DFT results

Compound, Space group, Case, Method, Remark, Result, lab value
Ba₃Ca₂S₆Sn, No. 5, -, DFT (PBEsol), -, effective mass of electrons 0.47 mₑ, -
Ca2MnI6, P-31m, -, r2SCAN+rVV10, doubtful, m_h* (harmonic average over directions) 1.083 mₑ, -
Ag2ZnSiSe3S, Pmn21, -, DFT (PBEsol), -, V/N 22.6 Å3/atom, -
NSc₂, No. 164, -, MS-B86bl, -, V/N 16.6 Å3/atom, -
Ba₂Ga₂NbO₁₀Ta, No. 2, (001) plane strained biaxially by -1.2%, r2SCAN meta-GGA, -, min. optical phonon freq. at Γ (imag. as negative) 70.78 cm⁻¹; mean high-frequency relative permittivity 4.221; directionally averaged long-wavelength refractive index 2.054, -
TaNiSi, C2/m, -, HSE06 hybrid DFT, -, density of states within about 0.2 eV of the Fermi energy 0.325 states/eV per atom, -
Cd₂Hg₃STe₄, No. 8, under uniaxial strain of -0.8% in the [010] direction, Stillinger-Weber (force field), -, V/N 31.7 Å3/atom, -
S₂Si, No. 33, (001) plane strained biaxially by -0.75%, PET-OMAD-S (machine-learned potential), -, ΔE vs. the undeformed cell 0.474 meV/atom; average of the two in-plane principal stresses (tension taken as positive) -0.473 GPa, -
MgSb₂Si, No. 8, -, optB88-vdW, -, density of states within about 0.2 eV of the Fermi energy 0.108 states/eV per atom, -
PbO2, Fm-3m, -, r2SCAN meta-GGA, -, V/N 12.5 Å3/atom, PbO2 (P42/mnm): volume 13.88 Å³/atom (diffraction)
BaF₄Ge, No. 38, -, HSE06 hybrid DFT, -, calculated bandgap energy 4.98 eV, -
ordered Cd₀.₇₅Hg₀.₂₅Te, No. 160, -, r2SCANh, -, calculated direct band gap 0.978 eV, "Cd0.75Hg0.25Te (alloy, F-43m): optical gap 1.15 eV (film, electrodeposited as x = 0.72, annealed at 300 C with Hg loss, optical absorption)"